PET-MAD-S 1.6 (machine-learned potential) gives t-HfO2 (at 2 GPa) (remark: without LO-TO splitting) a highest-frequency Γ mode without LO–TO splitting of 690 1/cm. As measured, HfO2 (P21/c) at ambient pressure has a highest zone-centre phonon of 773 cm⁻¹ (Raman scattering).